{"compound": "ZnCu₂Ni", "space_group": "P4/mmm", "system": "biaxially strained by +1% in the (001) plane", "method": "DFT (PBEsol)", "a-axis lattice constant [Å]": 3.578, "c-axis length [Å]": 3.602, "calculated density [g/cm³]": 9.047, "mean nearest-neighbour distance [Å]": 2.530, "minimum first-shell distance around Cu [Å]": 2.530, "longest Cu bond length in the first coordination shell [Å]": 2.538, "measured": "unstrained ZnCu2Ni (P4/mmm): a = 3.635, c = 3.635 Å (diffraction)"}
{"compound": "beta-quartz silicon dioxide", "system": "-3% uniaxial strain parallel to [1-100]", "method": "DFT (PBEsol)", "a-axis lattice constant [Å]": 4.977, "c-axis length [Å]": 5.652, "calculated density [g/cm³]": 2.427, "mean nearest-neighbour distance [Å]": 1.613, "minimum first-shell distance around O [Å]": 1.612, "longest O bond length in the first coordination shell [Å]": 1.617, "measured": "unstrained SiO2 (high quartz (hexagonal, called α in source), P6222): density 2.533 g/cm³ (high-temperature form); unstrained SiO2 (β-quartz, P6222): a = 5.01, c = 5.47 Å (high-temperature phase)"}
{"compound": "Al₄PAsSb₂", "space_group": "P1", "method": "PET-OMat-S (machine-learned potential)", "bulk elastic modulus [GPa]": 60}
{"compound": "AlAuK₂I₆", "space_group": "P4/mmm", "method": "SevenNet-0 (machine-learned potential)", "atomic volume [Å^3/atom]": 39.6}
{"compound": "Al₃PAsSb", "space_group": "P3m1", "method": "HSE06@PBE", "calculated band gap [eV]": 1.12}
{"compound": "ZrHfSr₂O₆", "space_group": "P4/mmm", "system": "at 2 GPa", "method": "DFT (PBEsol)", "relative volume variation [%]": -1.137}
{"compound": "SnSSe", "space_group": "Cm", "method": "PBE+D3(BJ)", "E − E(Cm order, 50% unlike pairs) [meV/atom]": 4.733}
{"compound": "Sn₂C₃Si₃", "space_group": "Cm", "system": "+1.5% uniaxial strain parallel to [001]", "method": "DFT (PBEsol)", "N(E) within ~0.2 eV of EF [states/eV per atom]": 0.185, "E_strain [meV/atom]": 1.860, "stress along the uniaxial loading direction (positive for tension) [GPa]": 2.251}
{"compound": "W3MoIr2Cu2", "space_group": "Pm", "system": "+1.5% biaxial strain in the (010) plane", "method": "DFT (r2SCAN)", "calculated band gap [eV]": 0.00}
{"compound": "AlMnLa₂O₆", "space_group": "P4/mmm", "method": "DFT (PBEsol)", "ΔHf [eV per atom]": -3.06}
{"compound": "ThBi", "space_group": "Pm-3m", "system": "on the lattice of ThSb", "method": "r2SCAN+D3(BJ)-ATM", "calculated band gap [eV]": 0.00}
{"compound": "PtCo₃Fe₄", "space_group": "Cmmm", "system": "uniaxial [010] strain of +2%, laterally clamped", "method": "DFT (PBE)", "remark": "doubtful", "E_strain [meV/atom]": 3.185}
{"compound": "MnBaSb₂", "space_group": "I4/mmm", "system": "at 2 GPa", "method": "DFT (PBEsol)", "largest on-site spin moment [Bohr magnetons]": 3.543, "measured": "MnBaSb2 (I4/mmm): ordered moment 3.95 μB (for Mn, at 4 K, by neutron diffraction, on a single crystal)"}
{"compound": "SnRuBa₂O₆", "space_group": "P4/mmm", "method": "DFT (r2SCAN)", "N(E) within ~0.2 eV of EF [states/eV per atom]": 0.196, "spin polarization around the Fermi energy [%]": -67.26, "largest on-site spin moment [Bohr magnetons]": 1.643}
{"compound": "Cd₅Hg₂S₆Te", "space_group": "R3m", "method": "PET-OMat-S (machine-learned potential)", "atomic volume [Å^3/atom]": 27.7}
{"compound": "NiPdCoMn", "space_group": "Pmmm", "system": "+1% biaxial strain in (001), no Poisson relaxation", "method": "DFT (PBEsol)", "net magnetic moment μ [Bohr magnetons per atom]": 1.42}
{"compound": "Zn₃MgO₄", "space_group": "Cm", "method": "HSE06@PBE", "calculated band gap [eV]": 3.13, "measured": "Zn3MgO4 (alloy, P63mc): band gap 3.83 eV (film, optical absorption)"}
{"compound": "NiPdGeSi", "space_group": "Pmc2₁", "system": "biaxially strained by -1% in the (001) plane", "method": "DFT (PBE)", "longest Ni bond length in the first coordination shell [Å]": 2.473, "strain component in the direction normal to (001) [%]": 1.089}
{"compound": "Cd₃ScC", "space_group": "Pm-3m", "system": "at the lattice parameters of ScAg₃C", "method": "SCAN", "calculated band gap [eV]": 0.00}
{"compound": "Ruddlesden-Popper Sr2ZrO4", "space_group": "I4/mmm", "method": "rigid-ion Morse (force field)", "remark": "without LO-TO splitting", "top zone-centre optical mode [cm⁻¹]": 916}
{"compound": "Ti₂Y₂O₃S₃", "space_group": "P-4m2", "system": "at 7.5 GPa", "method": "DFT (PBEsol)", "net magnetic moment μ [Bohr magnetons per atom]": 0.07}
{"compound": "ScGe₂SbSe₅", "system": "ultrathin sheet, biaxially strained in plane by -3%", "method": "PET-OMat-S (machine-learned potential)", "E_strain [meV/atom]": 12.04, "mean in-plane 2D stress (positive = tensile) [N/m]": -4.482}
{"compound": "SnZnPb₄Te₆", "space_group": "P-3m1", "method": "MACE-MPA-0 (machine-learned potential)", "atomic volume [Å^3/atom]": 32.9}
{"compound": "Hg2SSe", "space_group": "P3m1", "method": "PBE+D3(BJ)", "remark": "doubtful: it includes the strain energy of another functional's geometry", "configurational energy (Pmc21 ordering taken as zero) [meV/atom]": 3.534}
{"compound": "NbWO₄", "space_group": "Cmmm", "system": "-0.5% uniaxial strain parallel to [010]", "method": "SCAN", "N(E) within ~0.2 eV of EF [states/eV per atom]": 0.463}
{"compound": "Ge₂SSe", "space_group": "Pmn2₁", "method": "rev-vdW-DF2", "atomic volume [Å^3/atom]": 22.2}
{"compound": "SiSn", "space_group": "Fm-3m", "method": "revTPSS", "remark": "doubtful", "⟨vF⟩ [10⁵ m/s]": 12.90}
{"compound": "Pb₂SeTe", "space_group": "P-4m2", "method": "PBE+D3(BJ)", "atomic volume [Å^3/atom]": 43.5}
{"compound": "NiPtRu₂", "space_group": "P3m1", "method": "DFT (PBE)", "N(E) within ~0.2 eV of EF [states/eV per atom]": 1.339, "⟨vF⟩ [10⁵ m/s]": 3.153, "intraband plasma frequency ωp (isotropic average) [eV]": 6.067, "ωp (basal plane) [eV]": 6.398, "ρ0λ averaged over transport directions [10⁻¹⁶ Ω m²]": 6.049, "resistivity–mean free path product in the basal plane [10⁻¹⁶ Ω m²]": 5.591}
{"compound": "BaCuRuAs2", "space_group": "I-4m2", "system": "+1.5% biaxial strain in the (001) plane, other dimensions held", "method": "DFT (r2SCAN)", "mean nearest-neighbour distance [Å]": 2.655, "minimum first-shell distance around Ru [Å]": 2.444, "longest Ru bond length in the first coordination shell [Å]": 2.444}
{"compound": "PbSb", "space_group": "Fm-3m", "method": "PET-OMat-S (machine-learned potential)", "VRH shear modulus G [GPa]": 7.20, "isotropic Young's modulus in the Voigt–Reuss–Hill (VRH) scheme [GPa]": 20.29, "elastic stiffness c11 [GPa]": 78.92, "elastic stiffness c12 [GPa]": 16.49, "elastic stiffness c44 [GPa]": 0.86, "Poisson's ratio (Hill)": 0.409}
{"compound": "cesium lead triiodide", "space_group": "Pm-3m", "system": "at the lattice parameters of CsPbBr₃", "method": "DFT (PBEsol)", "calculated band gap [eV]": 0.64}